Calculated properties

HfCrIr$_{6}$ (P4/mmm)
functional: PBEsol+DMFT
calculated band gap: 0.00 eV

high-pressure UO$_{3}$
functional: HSE
calculated smallest direct gap: 3.832 eV
experimental value: UO3 (P21): band gap 2.17 eV (experimental value quoted from Idriss)